| Compound | Space group | Case | Functional | Remark | Result | observed |
|---|---|---|---|---|---|---|
| SnLiTeSe | R3m | - | PET-OMat-S (machine-learned potential) | - | elastic stiffness constant C44 19.39 GPa; Poisson's ratio (Voigt–Reuss–Hill average) 0.258; polycrystalline P-wave velocity 3.298 km s⁻¹; polycrystalline transverse sound velocity 1.883 km s⁻¹; Debye temperature derived from elastic moduli 211.9 K | - |
| TiO2 | Fd-3m | -2.4% axial strain in the [001] direction | PBE | - | energy relative to the unstrained structure 1.576 meV atom⁻¹; applied uniaxial stress (σ > 0 for tension) -0.789 GPa | - |
| SnZrPb2O6 | I4mm | - | PBEsol | - | theoretical density 8.537 g/cm3; nearest-neighbor distance averaged over all atoms 2.138 Å | - |
| wurtzite GaAs | P63mc | -1% biaxial strain in the (10-10) plane | MACE-MPA-0 (machine-learned potential) | without LO-TO splitting | highest-frequency Γ mode without LO–TO splitting 249 cm-1 | GaAs (P63mc): highest zone-centre phonon = 267 cm⁻¹ (nanostructure, Raman scattering at room temperature) |